First-principles data

compound & symmetry & system & functional & result & measured \\
\hline
CuAu-ordered CuInS2 & P-4m2 & Ni substituting for Cu, 1 in 8 & PBEsol & substitution energy 0.6 eV & - \\
Zr$_{2}$AlN(10$\bar{1}$0) surface & P6$_{3}$/mmc & 11.3 Å film & r2SCAN & work function 3.9 eV & - \\
RuIrZnSn & P4mm & - & PBEsol & lattice constant a 3.126 Å; lattice constant c 6.085 Å; density 13.33 g/cm³; mean distance to the nearest neighbour 2.657 Å; shortest distance between two atoms 2.644 Å & - \\
Al$_{2}$ScGaN$_{4}$ & Cm & - & LDA & mean electron effective mass 0.52 electron masses & - \\
argutite (germanium dioxide) & - & (100) slab, 11.1 Å film & PBEsol & calculated band gap 2.0 eV & bulk GeO2 (rutile, P42/mnm): band gap = 4.6 eV \\
MgZnO$_{2}$(11$\bar{2}$0) surface & R$\bar{3}$m & 4.5 Å film & LDA & ionization potential 4.5 eV & - \\
3R-MoSe2 & R3m & sheet, 2 layers & HSE06@PBE & calculated smallest direct gap 2.088 eV & bulk MoSe2 (P63/mmc): smallest direct gap = 1.54 eV (spectroscopic ellipsometry) \\
Al2O3 & Pnnm & (010) surface, 14.6 Å film & PBE & electron affinity 4.2 eV & Al2O3 (phase not stated): electron affinity = 1.35 eV \\